Task: estimate the HSE06 result for cubic calcium scandium oxide (CaSc2O4) (Fd-3m).
Answer: theoretical band gap 5.6 eV

Q: What does r2SCAN give for Y4NiZn3 (Im-3m)?
A: The formation energy is -0.4 eV per atom.

Q: What does r²SCAN+rVV10 give for trigonal TlLu(SO4)2 (P-3)?
A: The theoretical least direct gap is 5.83 eV.

Task: estimate the HSE06 result for hexagonal Ba3GeO (P6_3/m).
Answer: theoretical band gap 1.1 eV
In the lab, Ba3GeO (Pnma) shows an optical gap of 0.58 eV (at an unstated temperature, by diffuse reflectance, on a polycrystal).

Q: What does an optimally tuned hybrid (PBE-based, with a spin-orbit correction) give for rhombohedral AgLuS2 (R-3m)?
A: The theoretical excess of the least direct gap over the band gap, by the optimally tuned hybrid is 0.40 eV.

Task: estimate the r²SCAN+rVV10 result for CsGaI4 (P4/n).
Answer: formation energy -1.0 eV per atom

Q: What does HSE06+D3 give for monoclinic PSCl (P2_1/c)?
A: The magnetic moment is 0.0 μB per atom.

Task: estimate the PBEsol result for rhombohedral SrSmO(BO3) (R32).
Answer: largest longitudinal piezoelectric stress coefficient 0.36 C/m², largest longitudinal piezoelectric strain coefficient 3.0 pC/N, largest longitudinal piezoelectric voltage coefficient 18.0 mV m/N, largest piezoelectric shear coefficient 7.1 pC/N, hydrostatic piezoelectric coefficient 0.0 pC/N and largest coupling of a longitudinal thickness vibration 0.4 %

Q: What does r²SCAN+rVV10 give for monoclinic Li2TiCl6 (C2/m)?
A: The static dielectric constant is 9.

Q: What does HSE06 give for cubic KHgF3 (Pm-3m)?
A: The theoretical least direct gap is 5.26 eV.

Task: estimate the r2SCAN result for ZrGe2O6 (P-31m) (remark: without LO-TO splitting).
Answer: highest zone-center phonon 768 cm⁻¹

Q: What does r2SCAN give for rhombohedral aurous cyanide (AuCN) (R3m)?
A: The magnetic moment is 0.0 μB per atom.